Simulation summary

Within SevenNet-0 (machine-learned potential), CoNi3Cu2Sn2 (Fmmm) (remark: without LO-TO splitting) is found to have a highest zone-center phonon frequency of 247 cm⁻¹.
Ca4N2HI (R-3m) was studied in PET-OMat-S (machine-learned potential) (remark: without LO-TO splitting), where its highest zone-center phonon frequency equals 756 cm⁻¹.
Within PET-OMAD-S (machine-learned potential), NaCl-type SnAs (at 4 GPa) (remark: without LO-TO splitting) is found to have a highest zone-center phonon frequency of 118 cm⁻¹.
PtTe5 (P2/m, monoclinic) (strained +2.25% in shear between [010] and [100]) was studied in PET-OMat-S (machine-learned potential) (remark: without LO-TO splitting), where its highest zone-center phonon frequency equals 154 cm⁻¹.
rutile NbO2 (constrained to the MoO2 lattice) was studied in MACE-MPA-0 (machine-learned potential) (remark: without LO-TO splitting), where its highest zone-center phonon frequency equals 529 cm⁻¹.
Measurements on CdS (F-43m) find a highest zone-centre phonon of 246 cm⁻¹ (film, 4.1 nm, 100 K, in situ resonant Raman). Within PBEsol, CdS (P63mc) (remark: without LO-TO splitting) is found to have a highest zone-center phonon frequency of 296 cm⁻¹.
ordered In0.5Ga0.5P0.25As0.75 (P3m1, trigonal) (ε_[0001] = +1.2%, uniaxial) was studied in PBEsol (remark: without LO-TO splitting), where its highest zone-center phonon frequency equals 315 cm⁻¹.
When unstrained KNbO3 (orthorhombic perovskite, Amm2) is measured, the highest zone-centre phonon is 601 cm⁻¹ (ceramic, Raman). KNbO3 (Amm2, orthorhombic) ((001) in-plane biaxial strain of +1.2%) was studied in r2SCAN (remark: without LO-TO splitting), where its highest zone-center phonon frequency equals 590 cm⁻¹.
TiAs2S6 (R3) (+1.5% biaxial strain in the (0001) plane) was studied in HSE06+D3 (remark: without LO-TO splitting), where its highest zone-center phonon frequency equals 418 cm⁻¹.
chalcopyrite CuBSe2 (I-42d, tetragonal) was studied in PBEsol (remark: without LO-TO splitting), where its highest zone-center phonon frequency equals 584 cm⁻¹.
Within PET-OMat-S+D3(BJ) (machine-learned potential), ZnPbP2 (I-42d, tetragonal) (ε_biax = +3% in the (001) plane, all other strains zero) (remark: without LO-TO splitting) is found to have a highest zone-center phonon frequency of 311 cm⁻¹.
Within PBEsol, ScNi2Al (P63/mmc, hexagonal) (remark: without LO-TO splitting) is found to have a highest zone-center phonon frequency of 355 cm⁻¹.
Within PBEsol, SrPdH2 (R-3m, rhombohedral) (constrained to the BaPdH2 lattice) (remark: without LO-TO splitting) is found to have a highest zone-center phonon frequency of 1794 cm⁻¹.
As measured, K2SiH6 (Fm-3m) has a highest zone-centre phonon of 1739 cm⁻¹ (powder, Raman). Within PET-OMat-S+D3(BJ) (machine-learned potential), trigonal K2SiH6 (remark: without LO-TO splitting) is found to have a highest zone-center phonon frequency of 1793 cm⁻¹.
Within PBEsol, SrMg5Te6 (C2/m) (remark: without LO-TO splitting) is found to have a highest zone-center phonon frequency of 268 cm⁻¹.
In experiments on Sn (alpha-Sn, diamond structure, Fd-3m), the highest zone-centre phonon is 197 cm⁻¹ (film, Raman spectroscopy). α-Sn ((110) in-plane biaxial strain of -1%) was studied in LDA (remark: without LO-TO splitting), where its highest zone-center phonon frequency equals 198 cm⁻¹.